Simulation summary

K4PbI6 (Pbam, orthorhombic), on the lattice of Tl4PbI6
functional: HSE03
calculated direct gap E_g,dir: 3.623 eV

Pd3Ni5Ge2Si2 (P3m1)
functional: r²SCAN
density of electronic states g(E) within roughly 0.4 eV on either side of the Fermi level: 0.413 states/eV per atom

Hf5CuSn3 (P6_3/mcm, hexagonal), +2.4% uniaxial strain along [0001]
functional: GGA-PBEsol
unit cell dimension a: 8.438 Å
lattice constant c: 5.883 Å
ρ: 12.01 g/cm³
nearest-neighbor distance averaged over all atoms: 2.798 Å
shortest bond length from Hf to its first coordination sphere: 2.656 Å
longest center-to-vertex distance in the Hf coordination polyhedron: 3.126 Å
experiment: unstrained Hf5CuSn3 (P63/mcm): a = 8.51 Å (X-ray powder diffraction)

DyYV2O8 (I-4, tetragonal), on the lattice of YInV2O8
functional: r²SCAN0
maximum spin magnetic moment on a single atom: 4.888 Bohr magnetons

BaAg2SnSe4 (I222, orthorhombic), +3% uniaxial strain along [001], other dimensions held
functional: MACE-MPA-0+D3(BJ) (machine-learned potential)
energy difference ΔE with respect to the unstrained lattice: 3.177 meV atom⁻¹
axial stress under uniaxial loading (tensile positive): 1.221 GPa

HgZn2S3 (P3m1, trigonal)
functional: GGA-PBEsol
reciprocal of the direction-averaged inverse hole effective mass: 0.296 m₀

LaPbAlTiO6 (F-43m, cubic)
functional: MACE-MPA-0 (machine-learned potential)
average volume per atom: 11.8 Å³ per atom

YSc3In3N7 (I4mm), +3.6% shear strain between [110] and [001]
functional: PET-OMat-S (machine-learned potential)
energy difference ΔE with respect to the unstrained lattice: 6.288 meV atom⁻¹
stress in shear: 4.413 GPa